Task: estimate the DFT (PBEsol) result for Sr2Al3 [Fdd2].
Answer: formation energy -0.20 eV/atom

Task: estimate the DFT (PBEsol) result for PtCu2Al [I-4m2].
Answer: formation energy -0.49 eV/atom

Q: What does PET-OMAD-S+D3(BJ) (machine-learned potential) give for KGaGeSeS3 [P1]?
A: The formation energy is -0.77 eV/atom.

Task: estimate the AM05 result for PtAu5 [Cmmm].
Answer: formation energy 0.03 eV/atom

Q: What does PBEsol+D3(BJ) give for SrCaZnBiAs [Cmc21] (remark: doubtful: it includes the strain energy of another functional's geometry)?
A: The formation energy is -0.86 eV/atom.

Task: estimate the PET-MAD-S 1.6 (machine-learned potential) result for SrHgIn2Ge [I4mm].
Answer: formation energy -0.38 eV/atom

Q: What does r2SCAN+rVV10 give for ZrNi5 [Cmmm]?
A: The formation energy is -0.21 eV/atom.
Experimentally, ZrNi5 (F-43m) has a formation enthalpy of -0.362 eV per atom.

Q: What does TM give for AgAuZnCl4 [I-4] (remark: doubtful: it relaxed to a cell whose proportions differ from the given one's by over 8%)?
A: The formation energy is -0.54 eV/atom.

Task: estimate the HSE06 hybrid DFT result for Ti3Ru4Al [Pmmm] (remark: doubtful: it includes the strain energy of another functional's geometry).
Answer: formation energy -1.02 eV/atom

Task: estimate the vdW-DF2 result for ZrTiAu [Imma] (remark: doubtful: it includes the strain energy of another functional's geometry).
Answer: formation energy -0.17 eV/atom

Task: estimate the DFT (PBEsol) result for Sc2GeS [R-3m].
Answer: formation energy -1.41 eV/atom

Task: estimate the r2SCAN meta-GGA result for MgScCu2 [Fm-3m].
Answer: formation energy -0.21 eV/atom

Task: estimate the DFT (PBEsol) result for MgTiGa2 [P4/mmm].
Answer: formation energy -0.35 eV/atom

Task: estimate the DFT-LDA result for Y2Ge2O7 [P21/m] (remark: doubtful: it includes the strain energy of another functional's geometry).
Answer: formation energy -2.89 eV/atom

Task: estimate the SevenNet-0+D3(BJ) (machine-learned potential) result for gallium orthoniobate (GaNbO4) [C2/m].
Answer: formation energy -2.30 eV/atom

Task: estimate the DFT-LDA result for TiIrRhPb [I-4m2].
Answer: formation energy -0.36 eV/atom